First-principles data

Task: estimate the GGA-PBEsol result for cubic Zr₃SiO₈ (#215) (+2.4% uniaxial strain along [110]).
Answer: strain energy per atom 4.290 meV per atom and tension-positive uniaxial stress 5.606 GPa

Task: estimate the MACE-MPA-0 (machine-learned potential) result for Cs2ZnSeSO6 (R-3m) (-0.5% biaxial strain in the (0001) plane).
Answer: mean atomic volume 18.2 Å³/atom

Q: What does GGA-PBE give for CuPt-ordered GaP₀.₅As₀.₅ (-1.5% uniaxial strain along [0001])?
A: The wavenumber of the lowest-lying optical phonon at the Brillouin zone centre (negative if imaginary) is 67.37 cm^-1.

Task: estimate the GGA-PBE result for HInO2 (Pmn21) (-1.2% biaxial strain in the (001) plane).
Answer: lattice parameter along the a axis 3.297 Å, lattice constant b 4.587 Å, unit cell dimension c 5.426 Å, mass density 5.983 g cm⁻³, nearest-neighbor distance averaged over all atoms 1.439 Å and smallest first-neighbour distance of hydrogen 1.048 Å
In the lab, HInO2 (Pmn21) shows a = 3.27, b = 4.56, c = 5.26 Å (diffraction, on the paper's own axes). In the lab, unstrained HInO2 (Pmn21) shows a density of 6.25 g/cm³ (X-ray density).

Task: estimate the GGA-PBEsol result for rhombohedral Li₃Fe₃TeO₈ (#166) (+1.6% uniaxial strain along [0001], other dimensions held) (remark: doubtful).
Answer: DOS within ~0.4 eV of E_F 0.396 states/eV per atom and electron spin polarization in an energy window around E_F -87.12 %

Q: What does MACE-MPA-0 (machine-learned potential) give for half-Heusler MnPtSn (at 12 GPa)?
A: The mean atomic volume is 18.6 Å³/atom.
In experiments on MnPtSn (F-43m) at ambient pressure, the volume is 20.48 Å³/atom (diffraction).

Task: estimate the GGA-PBEsol result for Li2InGaO4 (P2/m).
Answer: isotropic shear modulus μ (Hill approximation) 62.88 GPa, Hill-averaged Young's modulus 159.8 GPa, Poisson's ratio ν_H in the Hill approximation 0.271, longitudinal wave velocity of the polycrystalline aggregate 6.027 km/s and isotropic aggregate V_S 3.380 km/s

Q: What does GGA-PBEsol give for zinc-blende ZnSe (F-43m) (-1% biaxial strain in the (001) plane) (remark: doubtful)?
A: The static dielectric constant κ is 10.2.
When unstrained ZnSe (F-43m) is measured, the static permittivity is 9.1 (clamped).

Task: estimate the GGA-PBEsol result for monoclinic ordered AlP₀.₇₅As₀.₂₅ (#6) (+0.75% biaxial strain in the (100) plane).
Answer: mean atomic volume 21.3 Å³/atom

Q: What does PET-OMat-S (machine-learned potential) give for orthorhombic Cu₂ZnSnSe₄ (#40)?
A: The formation energy from the elements is -0.34 eV/atom.
Experiment gives Cu2ZnSnSe4 (I-4) a formation enthalpy of -391.91 kJ/mol (298 K, calorimetry from elements).

Q: What does revPBE give for half-Heusler ScNiSb?
A: The effective mass of electrons is 0.81 m_0.

Q: What does PET-OMAD-S+D3(BJ) (machine-learned potential) give for HfZr2SnS8 (C2/m) (+1.5% biaxial strain in the (001) plane)?
A: The mean atomic volume is 21.9 Å³/atom.

Task: estimate the MACE-MPA-0 (machine-learned potential) result for rhombohedral YSb₅O₁₂ (#166).
Answer: c44 37.40 GPa, Poisson's ratio ν_H in the Hill approximation 0.272, longitudinal wave velocity of the polycrystalline aggregate 5.285 km/s, isotropic aggregate V_S 2.959 km/s and Debye temperature from elastic constants 405.1 K

Task: estimate the GGA-PBEsol result for SnCd2Se2Te (Immm) (on the lattice of SnGe2Se2Te).
Answer: nearest-neighbor distance averaged over all atoms 2.833 Å and ⟨d⟩ from the Cd site to its 6 NNs 2.899 Å

Task: estimate the DFT-LDA result for trigonal Ge₃Sn₂C₃ (#156) (at 6 GPa).
Answer: DOS within ~0.2 eV of E_F 0.307 states/eV per atom

Task: estimate the HSE06@PBE result for an isolated sheet of ordered GaTe₀.₅Se₀.₂₅S₀.₂₅ (remark: doubtful).
Answer: ionization energy 5.41 eV